DFT results

YFeCu [Imma], +2% biaxial strain in the (001) plane; PBE; density of states within about 0.2 eV of the Fermi level: 1.270 states/eV per atom; spin polarisation near the Fermi level: -52.89 %; largest spin moment on one atom: 1.890 μB; energy relative to the unstrained cell: 4.585 meV/atom; mean in-plane stress, positive in tension: 1.954 GPa
FeSe [P4/nmm, No. 129]; rev-vdW-DF2 (remark: not the ground state; doubtful); density of states within about 0.2 eV of the Fermi level: 0.765 states/eV per atom; mean Fermi velocity: 2.425 10⁵ m/s
BiPd [P6_3/mmc, No. 194]; LDA; density of states within about 0.2 eV of the Fermi level: 0.472 states/eV per atom
SnNbS2Se2, freestanding sheet; vdW-DF-cx; density of states within about 0.2 eV of the Fermi level: 0.470 states/eV per atom
CrNbC [P2/m]; LDA; density of states within about 0.2 eV of the Fermi level: 0.646 states/eV per atom
CsCl-type IrAl, fixed AlCu cell; PBEsol (remark: doubtful); density of states within about 0.2 eV of the Fermi level: 0.234 states/eV per atom
TaVC2 [P4/mmm, No. 123]; optB88-vdW; density of states within about 0.2 eV of the Fermi level: 0.516 states/eV per atom; mean Fermi velocity: 5.080 10⁵ m/s; shear modulus (Hill average): 216.1 GPa; Young's modulus (Hill average): 525.4 GPa; elastic constant C11: 596.5 GPa; elastic constant C12: 209.8 GPa
NiPdSi2 [Pmn2_1, No. 31], +1.2% uniaxial strain parallel to [010]; PBE; density of states within about 0.2 eV of the Fermi level: 0.258 states/eV per atom
Sb3Ga2PAs4 [R3m]; TPSS (remark: doubtful: the cells may differ in a second way, such as a distortion that only some of them made, so their differences needn't come from the stated change); density of states within about 0.2 eV of the Fermi level: 0.084 states/eV per atom
Ti2ZrN3 [P-3m1, No. 164]; PBEsol; density of states within about 0.2 eV of the Fermi level: 0.370 states/eV per atom
Pd3Ti3GeSi2 [P-62m, No. 189]; r²SCAN; density of states within about 0.2 eV of the Fermi level: 0.487 states/eV per atom
Al5Ni [C2/m, No. 12]; LDA (VWN); density of states within about 0.2 eV of the Fermi level: 0.384 states/eV per atom
CsLaAl2Ge2 [Pmm2], +1.2% biaxial strain in the (001) plane; PBE; density of states within about 0.2 eV of the Fermi level: 0.594 states/eV per atom; mean in-plane stress, positive in tension: 0.956 GPa
MnS [Fm-3m]; r²SCAN (remark: not the ground state); density of states within about 0.2 eV of the Fermi level: 0.110 states/eV per atom; spin polarisation near the Fermi level: 26.86 %; largest spin moment on one atom: 4.456 μB [observed: ordered moment = 4.54 μB (for Mn, at 4.2 K, by neutron diffraction)]
PdPtMg2 [Fm-3m, No. 225], +1% strain along [111], no Poisson relaxation; PBE; density of states within about 0.2 eV of the Fermi level: 0.373 states/eV per atom; mean Fermi velocity: 7.625 10⁵ m/s; energy relative to the unstrained cell: 0.983 meV/atom; uniaxial stress, positive in tension: 1.928 GPa
RhTaTe4, freestanding sheet; PBE (remark: doubtful: the result may owe much to the strain of another method's geometry); density of states within about 0.2 eV of the Fermi level: 0.154 states/eV per atom
NbP [P6_3/mmc, No. 194], NiAs-type starting geometry; PW91; density of states within about 0.2 eV of the Fermi level: 0.440 states/eV per atom
WGeO4 [Cmmm, No. 65]; MS2; density of states within about 0.2 eV of the Fermi level: 0.282 states/eV per atom
cubic perovskite VSrO3, (111)-plane biaxial strain: +0.5%; PBE; density of states within about 0.2 eV of the Fermi level: 0.313 states/eV per atom; largest spin moment on one atom: 0.000 μB
Sn2In2Au [Aea2, No. 41], (001)-plane biaxial strain: +3%; r²SCAN (remark: doubtful); density of states within about 0.2 eV of the Fermi level: 0.445 states/eV per atom
InCuAg [Imm2, No. 44], under 3 GPa pressure; PBEsol; density of states within about 0.2 eV of the Fermi level: 0.240 states/eV per atom; mean Fermi velocity: 11.97 10⁵ m/s
NbTiCSi [R3m, No. 160]; PBEsol; density of states within about 0.2 eV of the Fermi level: 0.614 states/eV per atom; mean Fermi velocity: 4.072 10⁵ m/s
TiMoGeSi3 [C2], -2.25% biaxial strain in the (001) plane; RPBE; density of states within about 0.2 eV of the Fermi level: 0.411 states/eV per atom; energy relative to the unstrained cell: 13.34 meV/atom; mean in-plane stress, positive in tension: -6.817 GPa
Ta4CrC5 [R-3m]; PBE; density of states within about 0.2 eV of the Fermi level: 0.338 states/eV per atom; spin polarisation near the Fermi level: 11.86 %; largest spin moment on one atom: 1.722 μB